First-principles data

We ran r2SCAN meta-GGA on PNbC2 (space group P63mc) and found that its mean density of states in a window of roughly ±0.2 eV centred on EF is 0.658 states/eV per atom.
When CuCo4AlSe8 (space group F-43m) is calculated with DFT (PBE), the formation energy is -0.4 eV/atom.
We ran DFT (PBE) on SrPbCrNbO6 (space group F-43m) (-1.5% biaxial strain in the (001) plane) and found that its maximum atom-resolved spin moment is 2.240 μB, its total energy per atom referenced to zero strain is 6.242 meV/atom and its average in-plane stress (σxx + σyy)/2 (tensile > 0) is -5.332 GPa.
When In (space group I-43d) ((001) in-plane biaxial strain of -2%) is calculated with DFT-LDA, the atomic volume is 25 A^3/atom. Experiment gives unstrained In (I4/mmm) a volume of 26.14 Å³/atom (diffraction).
When Cu3In4 (space group I4/mmm) ((100) in-plane biaxial strain of +3%) is calculated with r2SCAN meta-GGA, the mean density of states in a window of roughly ±0.2 eV centred on EF is 0.359 states/eV per atom, the total energy per atom referenced to zero strain is 7.638 meV/atom and the average in-plane stress (σxx + σyy)/2 (tensile > 0) is 1.966 GPa.
We ran r2SCAN meta-GGA on RbGe2AsBr2 (space group P-6m2) (remark: without LO-TO splitting) and found that its highest optical phonon frequency at Γ is 200 cm⁻¹.
We ran optB88-vdW on TaVC2 (space group R-3m) and found that its mean density of states in a window of roughly ±0.2 eV centred on EF is 0.432 states/eV per atom and its mean Fermi speed is 4.646 10⁵ m/s.
When Zn4Te3S (space group P-43m) ((001) biaxial strain, ε∥ = -2.4%, ε⊥ = 0) is calculated with DFT (PBEsol), the softest optical mode frequency at q = 0 (negative if unstable) is 50.22 cm⁻¹.
We ran DFT (PBEsol) on Mg2SSe (space group P-4m2) ((001) in-plane biaxial strain of +1%) and found that its atomic volume is 24 A^3/atom.
When beta-tin Ge (space group I41/amd) is calculated with DFT (PBEsol), the theoretical density is 6.568 g/cm^3, the avg. NN distance rNN is 2.659 Å, the lattice parameter along the a axis is 5.131 Å, the cell length c is 2.790 Å and the shortest Ge nearest-neighbor distance is 2.659 Å. Experiment gives Ge (phase not stated) a density of 5.33 g/cm³ (77 K).
We ran SevenNet-l3i5 (machine-learned potential) on SnHf2SiO8 (space group Pmmn) and found that its polycrystalline transverse sound velocity is 3.740 km/s and its elastic-constant Debye temperature TD is 551.3 K.
We ran r2SCAN meta-GGA on TaN (space group P63/mmc) (-0.5% biaxial strain in the (11-20) plane) and found that its atomic volume is 11 A^3/atom. As measured, unstrained TaN (P63/mmc) has a volume of 9.89 Å³/atom (diffraction).
When TaVN2 (space group P3m1) ([0001] axis strained uniaxially by -3%) is calculated with r2SCAN meta-GGA, the average Poisson strain is 0.670 %.
We ran DFT (PBE) on MnGe4Se2Te3 (space group I4mm) and found that its atomic volume is 25 A^3/atom.
When NaLiSe (space group F-43m) ((001) biaxial strain, ε∥ = -2.25%, ε⊥ = 0) is calculated with DFT-LDA, the CBM effective mass is 0.25 m_e.
When MnSbSe2I (space group C2/m) (ferromagnetic) is calculated with DFT (PBE), the maximum atom-resolved spin moment is 4.316 μB.
When Ta3VN4O4 (space group Cm) ([010] axis strained uniaxially by +3%) is calculated with HSE03, the calculated direct band gap is 2.300 eV.
We ran DFT (PBE) on In2CS (space group R3m) and found that its atomic volume is 22 A^3/atom.
We ran DFT (PBEsol) on GeSiCSn (space group R3m) (sheared by +1.5% between the [1-100] and [11-20] axes) and found that its avg. NN distance rNN is 2.091 Å, its min. Si–1NN distance is 1.889 Å and its maximum first-shell Si–neighbour separation r_max is 1.889 Å.
We ran DFT (PBEsol) on HfWSbP (space group Imm2) (+1.2% biaxial strain in the (001) plane) (remark: doubtful) and found that its mean Fermi speed is 3.831 10⁵ m/s.
We ran DFT (PBEsol) on FeCoMnNi (space group Pmmm) (constrained to the FeCoPtNi lattice) (remark: doubtful) and found that its mean Fermi speed is 2.313 10⁵ m/s.
We ran DFT (PBEsol) on HfSi5N8 (space group Pm) and found that its CBM effective mass is 0.91 m_e.
We ran PBEsol+D3 on In5GaSe5S (space group P3m1) ([1-100] axis strained uniaxially by -1.5%) and found that its total energy per atom referenced to zero strain is 1.282 meV/atom and its uniaxial normal stress (compression negative) is -0.921 GPa.
When Sb4S3Te3 (space group Immm) (under an applied pressure of 4 GPa) is calculated with DFT (PBEsol), the atomic volume is 25 A^3/atom.